Calculated properties

| Crystal | Space group | System | Functional | Remark | Result | experiment |
|---|---|---|---|---|---|---|
| rhombohedral scandium oxychloride | R-3m, no. 166 | - | DD-r2SCANH | - | Eg^dir − Eg (DD-r2SCANH) 0.85 eV | - |
| melilite-type strontium magnesium disilicate | - | - | r²SCAN | - | heat of formation -3.25 eV atom⁻¹ | formation enthalpy -921.74 kcal/mol, or -3.3309 eV/atom (298 K) |
| GaN doped with magnesium (10^17.9 cm⁻³) and oxygen (10^18.5 cm⁻³) and annealed at 780 °C following growth at 780 °C in 10^0 bar of hydrogen with anion share 1 | - | - | VASP (PBEsol with hybrid band edges) | hydrogen from H2 or its compound with the anion, whichever gives it the lower chemical potential | acceptor ionization energy EA 0.529 eV | - |
| tetragonal Cu1 Ir1 Sn2 Ti2 | I-42d, no. 122 | - | HSE | - | computed VBM–CBM gap 0.37 eV | - |
| TiN: the TiN(001) surface with 3 Al added and 1 N removed, structure b004d4 | - | - | Our DFT code (PBEsol) | - | energy change from the start 1.27 eV | - |
| rhombohedral ordered Sc₀.₅Al₀.₅N | R-3m, no. 166 | - | TASK | - | computed Eg^dir − Eg (TASK) 1.90 eV | - |
| cubic Al4 Cu9 | P-43m, no. 215 | H interstitial | r²SCAN | - | H binding energy (one added atom) -0.46 eV; lattice volume expansion due to a single hydrogen interstitial 3.2 Å3; change in total magnetic moment of the cell on adding one H atom 0.00 μ_B | - |
| monoclinic Al1 F6 Tl1 | P2₁/c, no. 14 | - | r2SCAN+rVV10 | - | CBM effective mass 0.73 m_0 | - |
| tetragonal Ba1 Ni2 Si2 (001) | I4/mmm, no. 139 | non-spin-polarized | GGA-PBE | - | vacuum work function 1.39 eV | - |
| fluorite-type BaBr2 | Fm-3m | - | r2SCAN+U ΔSCF, scaled to measurement | - | position of the lowest-energy 4f-5d absorption band of Eu(II) 3.21 eV; Eu²⁺ 5d–4f emission energy 3.11 eV | - |
| Cs2Mg2Mo3O12 | P213 | - | r²SCAN | - | mean atomic volume 16.9 Å³/atom | - |
| WS₂ doped to 10^20.7 cm⁻³ with niobium, grown at 1100 °C in 10^−4 bar of hydrogen with the anion chemical potential a fraction 1 of the way from the anion-poor to the anion-rich limit, and subsequently annealed at 600 °C | - | - | VASP (PBEsol with hybrid band edges) | hydrogen from H2 or its compound with the anion, whichever gives it the lower chemical potential | decimal logarithm of the hole number density per cubic centimetre 20.70; acceptor ionization energy EA 0.186 eV; thermodynamic supersaturation 0.197 eV | - |
| ZnAs2O4 | P21/c | - | r2SCAN+D4 | - | heat of formation -1.43 eV atom⁻¹ | - |
| perovskite strontium germanate | - | - | r²SCAN | - | mean atomic volume 11.0 Å³/atom | SrGeO3 (C2/c): volume 15.91 Å³/atom (293 K, diffraction) |
| monoclinic ordered Rb₀.₅K₀.₅SiH₃ | Pm, no. 6 | - | GGA-PBE | - | net magnetization 0.00 μ_B/atom | - |
| orthorhombic K1 O5 Te1 V1 | Pna2₁, no. 33 | - | r²SCAN | - | clamped-ion permittivity ε∞ computed with the r2SCAN functional 4.07 | - |
| H\|Ge1Si1\|H at +0.5% strain with 9×10¹² holes per cm² | - | - | Quantum ESPRESSO (PBE, charged gate) | - | electric-field-induced band gap shift 22 meV; voltage on the gate -0.696 V; capacitance-equivalent SiO₂ thickness 1.72 nm | - |
| monoclinic In1 S3 Si1 | C2/m, no. 12 | - | HSE06+D3 | - | mean atomic volume 20.7 Å³/atom | - |
| crystal of GeO₂ grown under hydrogen at 10^0 bar, anion share 0.9 and a temperature of 950 °C, with gallium doping of 10^15.1 per cm³ | - | - | Our DFT code (r2SCAN) | hydrogen from H2 or its compound with the anion, whichever gives it the lower chemical potential | Fermi level at 300 K 0.270 eV; acceptor ionization energy EA 0.112 eV; log₁₀ of the charge carried by compensating defects in e per cm³ 13.18; thermodynamic supersaturation -2.04 eV | - |
| trigonal Cu2 Li1 P2 Sm1 (01-12) | P-3m1, no. 164 | - | r²SCAN | - | vacuum work function 3.79 eV | - |
| orthorhombic cesium hydride | Cmcm, no. 63 | - | r2SCAN+rVV10 | - | ρ 3.95 g/cm3; energy relative to the most stable decomposition products 16 meV atom⁻¹; atomization energy per atom 1.84 eV atom⁻¹ | CsH (Fm-3m): density 3410 kg/m³, or 3.41 g/cm³ (298 K), cohesive energy 82 kcal/mol |
| orthorhombic As2 Cs3 Sc1 | Ibam, no. 72 | - | r2SCAN+rVV10 | - | ρ 4.15 g/cm3; energy relative to the most stable decomposition products -25 meV atom⁻¹; atomization energy per atom 2.98 eV atom⁻¹ | - |
| cubic Os1 Th1 | Pm-3m, no. 221 | - | GGA-PBE | - | heat of formation -0.09 eV atom⁻¹ | - |
| tetragonal Al8 As9 Hg1 (100) | I-4m2, no. 119 | - | r²SCAN | - | surface energy per unit area 0.75 J/m2 | - |
| monoclinic magnesium tetrachloroaluminate | C2/c, no. 15 | - | r2SCAN+rVV10 | - | ρ 2.16 g/cm3; energy relative to the most stable decomposition products 20 meV atom⁻¹; atomization energy per atom 3.74 eV atom⁻¹ | - |
| half-Heusler HfNiPb | - | - | r2SCAN+rVV10 | - | net magnetization 0.00 μ_B/atom | - |
| Y₃Si₅ contact to 3 × 10²⁰ cm⁻³ doped Si with 1/3 monolayer of B in atomic plane 1 | - | - | Our DFT code (PBE) | - | energy barrier for electrons 0.154 eV; interface separation work (W_sep) 2.17 J/m2; EF depth into the slab bands 0.00 eV; log10 of the p-type specific contact resistivity -8.66 Ω cm² | - |
| cubic Fe1 V1 | Pm-3m, no. 221 | - | r2SCAN+rVV10 | - | maximum local magnetic moment 2.38 μ_B; spontaneous magnetization 0.39 T; unsigned degree of spin polarisation at EF 42 % | ordered moment 0.9 μB (for Fe, ordered alloy, sublattice average, slight atomic disorder, neutron diffraction), saturation moment per atom 0.49 μB (CuZn type, 0 K, ordered state) |
| InP on GaInAs2 at +0% strain, cation first | - | - | Our DFT code (r2SCAN) | positive if it keeps its carrier in the second material | valence-band offset ΔEv 0.350 eV; CBM offset 0.490 eV | - |
| Si: silicon with 2 Si and 1 Sn added, structure d43eb7 | - | - | Our DFT code (PBEsol) | - | energy change from the start -0.62 eV | - |
| carbon dioxide phase I | - | - | r²SCAN | - | mean atomic volume 14.5 Å³/atom | volume 14.82 Å³/atom (150 K, diffraction) |
| tetragonal Al1 Th2 (211) | I4/mcm, no. 140 | - | GGA-PBE | - | vacuum work function 3.50 eV | - |